DFT-r2SCAN run on LuAlO3 (Pnma), (001) surface, 5.1 Å film finished: valence band maximum below the vacuum level = 6.01 eV
rVV10 run on CuAu-type NbIr(101), 11.4 Å film (remark: doubtful: the cells may differ in a second way, such as a distortion that only some of them made, so their differences needn't come from the stated change) finished: E_vac − EF = 4.52 eV
DFT-PBEsol run on RbSO₂H (C2/m), neutral missing rubidium atom (v_Rb) (10-fold site), 40-atom cell (remark: doubtful: the cell isn't fully relaxed) finished: calculated widest band gap in the vicinity of the Fermi level = 3.263 eV, calculated E_gap (HOMO-LUMO) = 0.000 eV
mTASK run on Mo₂SeS₃ (Pm) finished: calculated bandgap = 1.35 eV; vs expt.: Mo2SeS3 (alloy, P63/mmc): optical gap = 1.79 eV (1 layer, photoluminescence)